DFT results

We ran WC on Bi2MnS4 (C2/m, #12) (FM spin arrangement) and found that its harmonic average of the effective mass of holes over crystal directions is 0.504 m₀ and its largest atomic spin magnetic moment is 4.489 Bohr magnetons.

We ran r2SCAN on ordered LiMg0.5Cd0.5P (P-4m2, #115) and found that its harmonic average of the effective mass of holes over crystal directions is 0.324 m₀, its G_H is 43.06 GPa, its VRH Young's modulus is 103.6 GPa, its elastic stiffness coefficient c11 is 117.3 GPa and its elastic stiffness coefficient c12 is 27.60 GPa.

When ordered PbS0.2Se0.6Te0.2 (R3m, #160) is calculated with r2SCAN (remark: doubtful), the harmonic average of the effective mass of holes over crystal directions is 0.141 m₀.

When LiNbO3-type magnesium titanate (+2% equibiaxial strain in (0001), other strain components zero) is calculated with HLE16 (remark: doubtful), the harmonic average of the effective mass of holes over crystal directions is 2.950 m₀.

We ran TASK on NbCsRb2O4 (I-42m, #121) ([001]–[100] shear strain: +4.5%) (remark: doubtful) and found that its harmonic average of the effective mass of holes over crystal directions is 7.238 m₀.

Experimentally, InP (P63mc) has a hole mass of 0.25 m_e (nanostructure, in the basal plane, magneto-photoluminescence up to 29 T). We ran r2SCAN on wurtzite indium phosphide and found that its harmonic average of the effective mass of holes over crystal directions is 0.208 m₀.

We ran mBJ on AlGaSe2 (Cm) and found that its harmonic average of the effective mass of holes over crystal directions is 0.592 m₀.

When Ca4H6BrCl (C2/m, #12) is calculated with AM05, the harmonic average of the effective mass of holes over crystal directions is 0.209 m₀.

We ran LDA on HgN2 (C2/m) and found that its harmonic average of the effective mass of holes over crystal directions is 0.478 m₀.

We ran HLE17 on Hf2PtS6 (C2/m) (at 6 GPa) and found that its harmonic average of the effective mass of holes over crystal directions is 0.754 m₀.

We ran r2SCAN on TlHBr2 (I4/mcm, #140) ([110]–[001] shear strain: +3%) and found that its harmonic average of the effective mass of holes over crystal directions is 0.606 m₀, its total energy per atom referenced to zero strain is 0.472 meV per atom and its shear stress component is 0.181 GPa.

When HfScNO2 (I212121, #24) ((001)-plane biaxial strain: +1%) is calculated with r2SCAN, the harmonic average of the effective mass of holes over crystal directions is 0.960 m₀, the total energy per atom referenced to zero strain is 3.062 meV per atom and the mean biaxial stress (tension positive) is 4.240 GPa.

We ran r2SCAN on BeCd4S5 (I-4m2, #119) and found that its harmonic average of the effective mass of holes over crystal directions is 0.404 m₀, its G_H is 21.16 GPa, its VRH Young's modulus is 57.39 GPa, its elastic stiffness coefficient c11 is 97.58 GPa and its elastic stiffness coefficient c12 is 37.74 GPa.

We ran r2SCAN+SOC on C18H4F4N4S4 (P-1, #2) (external pressure of 2 GPa) and found that its harmonic average of the effective mass of holes over crystal directions is 0.659 m₀.

We ran PBEsol on Sc2Pb2O5 (P4/mmm, #123) and found that its harmonic average of the effective mass of holes over crystal directions is 0.540 m₀.

We ran r2SCAN on AlNaSiTe4 (I-4, #82) and found that its harmonic average of the effective mass of holes over crystal directions is 0.669 m₀.